Calculated properties

Ti2HfSr3O9 (No. 123), biaxial ε∥ = -1.6%, (110) plane by DFT-r2SCAN => mean atomic volume 12.4 Å^3/atom
BAs (P63/mmc), +1.5% biaxial strain in the (0001) plane by rev-vdW-DF2 => mean atomic volume 18.8 Å^3/atom; vs experimental value: unstrained BAs (F-43m): volume 13.63 Å³/atom (diffraction)
Ta3V7Ge6 (P-62m), +1.5% biaxial strain in the (10-10) plane by SevenNet-0 (machine-learned potential) => mean atomic volume 15.1 Å^3/atom
AlCoNi (No. 216), biaxial ε∥ = -1.5%, (001) plane by DFT-PBE => mean atomic volume 13.7 Å^3/atom
alpha-cristobalite SiO2 (No. 96) by non-SCC DFTB (tight binding) => mean atomic volume 13.5 Å^3/atom; vs experimental value: volume 14.40 Å³/atom (338 K, diffraction)
AlTiO3 (P3m1), at 4.5 GPa by CHGNet 0.3.0 (machine-learned potential) => mean atomic volume 10.9 Å^3/atom
spinel Al2MgS4, biaxial ε∥ = +1%, (001) plane by DFT-PBEsol => mean atomic volume 18.9 Å^3/atom; vs experimental value: unstrained Al2MgS4 (Pnma): volume 19.10 Å³/atom (diffraction)
Ta2GaScO8 (No. 44) by PET-OMat-S (machine-learned potential) => mean atomic volume 11.7 Å^3/atom